{"compound": "N", "space_group": "P63/mmc", "method": "GW (G0W0 from HSE06)", "calculated smallest direct gap [eV]": 14.13, "measured": "N2 (Pa-3): optical gap 8.5 eV (film, 6 K, VUV absorption)"}
{"compound": "Ag4Co", "space_group": "Ibam, No. 72", "system": "+1.5% strain applied along the [100] axis", "method": "r2SCAN+SOC", "magnetic moment [μB per atom]": 0.37}
{"compound": "Ca8Pd6CuAg", "space_group": "Fmm2, No. 42", "system": "ε_biax = -4.5% in the (100) plane", "method": "r2SCAN meta-GGA", "longest distance from Cu to its first shell of neighbours [Å]": 2.491, "strain normal to the (100) plane [%]": 5.422}
{"compound": "SbSe2", "space_group": "C2/m, No. 12", "system": "ε_biax = +2% in the (001) plane", "method": "r2SCAN50", "calculated band gap [eV]": 3.37}
{"compound": "Fe3Co2Al3", "space_group": "R3m, No. 160", "system": "at a pressure of 3 GPa", "method": "AM05", "magnetic moment [μB per atom]": 0.42}
{"compound": "strontium superoxide", "space_group": "C2/c, No. 15", "system": "applied [100]–[010] shear of +3.6%", "method": "OFR2", "density of states within about 0.2 eV of the Fermi level [states/eV per atom]": 1.044, "energy relative to the unstrained cell [meV/atom]": 0.945, "shear stress [GPa]": 0.737}
{"compound": "C7H10O5", "space_group": "P1, No. 1", "system": "at a pressure of 2 GPa", "method": "MACE-MPA-0+D3(BJ) (machine-learned potential)", "remark": "doubtful: it relaxed to a cell whose proportions differ from the given one's by over 8%", "volume [Å³ per atom]": 8.5, "measured": "C7H10O5 (P1) at ambient pressure: volume 8.71 Å³/atom (100 K, diffraction)"}
{"compound": "WPO4", "space_group": "Cmcm", "system": "at 15 GPa", "method": "DFT (PBEsol)", "remark": "doubtful: the cells may be in different spin or electronic states, so their differences needn't come from the stated change", "volume [Å³ per atom]": 9.8}
{"compound": "LaSnTe3", "space_group": "P-31m", "method": "MACE-MPA-0+D3(BJ) (machine-learned potential)", "shear modulus (Hill average) [GPa]": 13.44, "Young's modulus (Hill average) [GPa]": 34.46, "elastic constant C11 [GPa]": 58.23, "elastic constant C12 [GPa]": 18.62, "elastic constant C13 [GPa]": 15.53, "elastic constant C33 [GPa]": 31.96}
{"compound": "Ba2MnSe4", "space_group": "I4/mmm, No. 139", "method": "DFT (PBEsol)", "remark": "not the ground state; doubtful: it relaxed to a cell whose proportions differ from the given one's by over 8%", "calculated band gap [eV]": 0.00}
{"compound": "La4AsS7", "space_group": "P-4m2, No. 115", "method": "SG4", "volume [Å³ per atom]": 21.7}
{"compound": "LiIrSn2O6", "space_group": "R3, No. 146", "system": "constrained to the LiIrPb2O6 lattice", "method": "r2SCAN meta-GGA", "elastic constant C44 [GPa]": 63.85, "Poisson's ratio (Hill average)": 0.188, "longitudinal speed of sound in a polycrystal [km/s]": 4.854, "transverse speed of sound in a polycrystal [km/s]": 3.009, "elastic Debye temperature [K]": 424.8}